Sn2MgO3 in Pmn21, +2% biaxial strain in the (001) plane
functional: HSE06 hybrid DFT
remark: doubtful
n at 589 nm: 2.606

hexagonal SiGe in P-6m2, #187, +1.5% (10-10) biaxial strain
functional: GFN1-xTB (tight binding)
remark: without LO-TO splitting
highest Γ-point phonon frequency: 346 cm^-1
measured: Si0.5Ge0.5 (diamond-type random alloy, Fd-3m): highest zone-centre phonon 490 cm⁻¹ (film, 300 K, Raman scattering)

orthorhombic Ir$_3$CuZn$_4$ in Cmmm, #65
functional: r2SCAN meta-GGA
mass density: 13.96 g/cc
average nearest-neighbor distance: 2.570 Å

rhombohedral Ca$_2$TiBiO$_6$ in R3, #146
functional: DFT (PBEsol)
R(589 nm): 22.68 %
n at 589 nm: 2.110
extinction coefficient k at 589 nm: 1.115
n at 193 nm: 1.857
extinction coefficient k at 193 nm: 1.301

monoclinic SnPtTe$_4$ in C2/m, #12
functional: r²SCAN+rVV10
⟨d⟩ from the Te site to its 3 NNs: 2.825 Å

tetragonal Ni$_5$CuSi$_4$ in P4/mmm, #123
functional: revTPSS
density of states within about 0.2 eV of the Fermi energy: 0.350 states/eV per atom

monoclinic Mo$_3$WTe$_2$S$_2$Se$_4$ in Pm, #6
functional: revTPSS
computed band gap: 0.48 eV

CdCuTiSe4 in I-4
functional: SCAN
computed band gap: 0.00 eV

hexagonal RbLuTe$_2$ in P6$_3$/mmc, #194
functional: CAM-B3LYP+SOC
computed band gap: 4.41 eV

tetragonal BaAuZn$_2$Ge in I4mm, #107
functional: r2SCAN meta-GGA
formation energy per atom: -0.51 eV per atom

EuCuAs in P-62m
functional: DFT (PBEsol)
mass density: 8.402 g/cc
average nearest-neighbor distance: 2.740 Å
a: 6.832 Å
c: 4.260 Å
shortest distance between copper and a neighbouring atom: 2.666 Å

Mo3S3SeTe2 in Cm
functional: rev-vdW-DF2
formation energy per atom: -0.70 eV per atom

Hf5C4O in Immm
functional: r2SCAN meta-GGA
Debye temperature Θ$_D$ from the average sound velocity: 536.2 K

monoclinic C$_6$H$_{18}$BGaO in P2$_1$/c, #14, at a pressure of 2 GPa
functional: rev-vdW-DF2
CBM effective mass: 0.96 m0

α-NbPd$_3$
functional: TM
R(589 nm): 54.50 %
n at 589 nm: 5.028
extinction coefficient k at 589 nm: 2.804
n at 193 nm: 0.874
extinction coefficient k at 193 nm: 2.296

Hf7In in Cmmm, at 3 GPa
functional: SevenNet-l3i5 (machine-learned potential)
average volume per atom: 21.5 Å³/atom

trigonal In$_2$AlSb$_2$As in P3m1, #156
functional: HSE06 hybrid DFT
computed direct gap E$_g$,dir: 0.187 eV

C8H6N2S6 in P21/c, at 1.5 GPa
functional: r²SCAN+D3(BJ)
computed direct gap E$_g$,dir: 0.680 eV

trigonal MgGeTeO$_6$ in P312, #149
functional: DFT (PBEsol)
remark: without LO-TO splitting
highest Γ-point phonon frequency: 689 cm^-1

Li10GeP2S12 in P42mc
functional: HSE12s
computed band gap: 3.21 eV

monoclinic RuIr$_3$Co$_4$ in C2/m, #12, 120° spiral magnetic order
functional: DFT-LDA
computed band gap: 0.00 eV

tetragonal AgSnBi in I4mm, #107
functional: r²SCAN+rVV10
density of states within about 0.2 eV of the Fermi energy: 0.434 states/eV per atom

rhombohedral YLuC$_3$N$_6$ in R3, #146
functional: DD-RSH-CAM
strong-absorption onset (α = 10 μm⁻¹): 6.215 eV
R(589 nm): 8.788 %
n at 589 nm: 1.843
extinction coefficient k at 589 nm: 0.000
n at 193 nm: 2.744
extinction coefficient k at 193 nm: 0.497

trigonal ZnS in P3m1, #156, -2.4% (11-20) biaxial strain
functional: SCAN0
computed band gap: 4.40 eV
measured: ZnS (phase not stated): band gap 3.8 eV (n-type)